First-principles data

When SrNb2O6 (P21/c) at ambient pressure is measured, the volume is 13.18 Å³/atom (diffraction). When strontium metaniobate [P-31m] (at 7.5 GPa) is calculated with DFT-PBEsol, the atomic volume is 13.2 Å³ per atom.

As measured, C8H20Cu2I2N4S4 (P-1) at ambient pressure has a volume of 12.75 Å³/atom (296 K, diffraction). We ran PET-OMat-S+D3(BJ) (machine-learned potential) on C8H20Cu2I2N4S4 [P-1] (at 2 GPa) and found that its atomic volume is 10.7 Å³ per atom.